crystal & symmetry & system & functional & remark & result & measured \\
\hline
rhombohedral In$_{3}$Rh$_{4}$Sc & No. 166 & - & r2SCAN+SOC & - & formation energy -0.73 eV per atom & - \\
tetragonal SiC & No. 115 & - & MS-B86bl & - & density of states within about 0.2 eV of the Fermi level 0.229 states/eV per atom & - \\
tetragonal Zn$_{2}$Pd$_{5}$Mg & No. 139 & - & HSE06 hybrid DFT & - & volume 14.8 Å³ per atom & - \\
Ge2HfSiO8 & Pmmm & - & DFT (PBEsol) & - & bulk modulus 243 GPa & - \\
tetragonal TaNaF$_{6}$ & No. 132 & - & r2SCAN meta-GGA & - & elastic constant C13 19.75 GPa; elastic constant C33 46.63 GPa; elastic constant C44 1.86 GPa; Poisson's ratio (Hill average) 0.410 & - \\
SrIrNi & Imma & -1.6% uniaxial strain along [100] & HSE12s+SOC & - & density of states within about 0.2 eV of the Fermi level 0.457 states/eV per atom & - \\
C6H16ClN & P31c & at 1.5 GPa & CHGNet 0.3.0+D3(BJ) (machine-learned potential) & - & volume 7.2 Å³ per atom & C6H16ClN (P31c) at ambient pressure: volume 8.60 Å³/atom (120 K, diffraction) \\
trigonal BiCaPO$_{6}$ & No. 149 & - & DFT (PBEsol) & - & bulk modulus 111 GPa & - \\
orthorhombic ordered HgS$_{0.25}$Se$_{0.75}$ & No. 25 & - & PET-OMat-S+D3(BJ) (machine-learned potential) & - & shear modulus (Hill average) 14.15 GPa; Young's modulus (Hill average) 38.71 GPa; Poisson's ratio (Hill average) 0.368; longitudinal speed of sound in a polycrystal 2.953 km/s; transverse speed of sound in a polycrystal 1.348 km/s; elastic Debye temperature 148.0 K & - \\
rhombohedral YKSe$_{2}$ & No. 166 & - & DFT (PBEsol) & - & theoretical smallest direct gap 2.597 eV & - \\
Zr4CoSi4 & C2/m & - & r2SCAN meta-GGA & - & mean distance from the Co site to its 4 nearest neighbours 2.286 Å & - \\
rhombohedral FeBiO$_{3}$ & No. 161 & +2% biaxial (11-20) strain at constant perpendicular cell length & DFT (PBEsol) & - & net magnetic moment 0.00 μB per atom & FeBiO3 (perovskite): saturation moment per atom 0.01 μB (in a saturating field, 5 K, weak ferromagnetism of canted antiferromagnet, epitaxial film, SQUID magnetometry) \\
rhombohedral AlCu$_{4}$Ni$_{2}$ & No. 160 & - & EAM (force field) & - & lowest optical phonon at the zone centre (negative if imaginary) 38.12 cm⁻¹ & - \\
tetragonal Ni$_{4}$Fe & No. 87 & - & MACE-MPA-0 (machine-learned potential) & without LO-TO splitting & highest zone-center phonon frequency 243 cm⁻¹ & - \\
rhombohedral InLaBi$_{2}$O$_{6}$ & No. 146 & - & r2SCAN meta-GGA & - & volume 15.9 Å³ per atom & - \\
monoclinic ordered Ga$_{0.6}$Al$_{0.4}$P$_{0.8}$Sb$_{0.2}$ & No. 8 & - & r2SCAN meta-GGA & - & formation energy -0.50 eV per atom & - \\
Rh2CoPb & I4/mmm & - & PBEsol+SOC & - & net magnetic moment 0.55 μB per atom & - \\
orthorhombic AgTeS$_{2}$ & No. 31 & under 1 GPa pressure & r2SCAN meta-GGA & - & volume 24.1 Å³ per atom & - \\
C2HgN2S2 & C2/m & - & HSE06+D3 & - & lattice constant a 10.90 Å; lattice constant b 4.064 Å; lattice constant c 6.566 Å; density 3.631 g/cm³; mean distance to the nearest neighbour 1.481 Å; β of the conventional cell 94.93 ° & a = 10.878, b = 4.042, c = 6.435 Å (single crystal, single-crystal diffraction, on the paper's own axes), density 3.71 g/cm³ \\
orthorhombic Ga$_{2}$BaSe$_{4}$ & No. 66 & (010) biaxial strain, ε = +0.75% & r2SCAN meta-GGA & - & hole mass (harmonic mean over directions) 0.654 m_e; energy relative to the unstrained cell 0.628 meV/atom; mean in-plane stress, positive in tension 0.466 GPa & - \\
tetragonal MgGeS$_{2}$ & No. 123 & - & RPA@r2SCAN & - & formation energy -0.97 eV per atom & - \\
tetragonal ZnRhSr$_{2}$N & No. 123 & - & r2SCAN meta-GGA & - & density of states within about 0.2 eV of the Fermi level 0.395 states/eV per atom & - \\
rhombohedral Al$_{4}$Pt$_{2}$Mo & No. 166 & lattice fixed to that of CrPt$_{2}$Al$_{4}$ & PBEsol+DMFT & - & largest lasting moment of a d shell in the paramagnet 0.439 μB; largest instantaneous moment of a d shell 1.788 μB; mass enhancement of the quasiparticles 1.209 & - \\
hexagonal GaMn$_{6}$ZrGe$_{5}$ & No. 187 & - & vdW-DF-cx & doubtful: it includes the strain energy of another functional's geometry & formation energy -0.35 eV per atom & - \\